Formula; Symmetry; measured; Method; Average volume per atom [Å3/atom]
InNi6Y12; Im-3, no. 204; -; DFT (r2SCAN); 24.3
Rh2LaGe2; P4/nmm, no. 129; -; DFT (r2SCAN); 18.6
Rb3LaBr6; R-3; -; r²SCAN0; 46.2
Mn2SeS; P-6m2, no. 187; -; hybrid DFT (HSE06); 18.9
FeAgCsF6; C2/c, no. 15; FeAgCsF6 (Pnma): volume = 16.27 Å³/atom (diffraction); DFT (r2SCAN); 17.1
CrBF5; P2/c, no. 13; -; r²SCAN+rVV10; 11.6
SrTa2O6; P4/mmm; SrTa2O6 (Pnma): volume = 13.12 Å³/atom (diffraction); DFT (PBE); 14.0
Li3Ru6Zn2P6; I4/mmm; -; DFT (r2SCAN); 14.7
CuNaO2; C2/m, no. 12; volume = 11.44 Å³/atom (diffraction); r²SCANh; 11.2
CsBF4; Pnma, no. 62; volume = 18.12 Å³/atom (diffraction); DFT (r2SCAN); 17.7
TiFe3; Fm-3m; -; DFT (r2SCAN); 12.4
Na3K5O4; P-42m, no. 111; -; hybrid DFT (HSE06); 18.8